DFT results

* tetragonal CsPb2Br5: HISS calculated electronic band gap at the HISS level 4.19 eV, offset of the lowest direct gap above the band gap calculated with HISS 0.25 eV; vs experiment: optical gap 3.26 eV (tetragonal, powder, UV-visible absorption spectroscopy)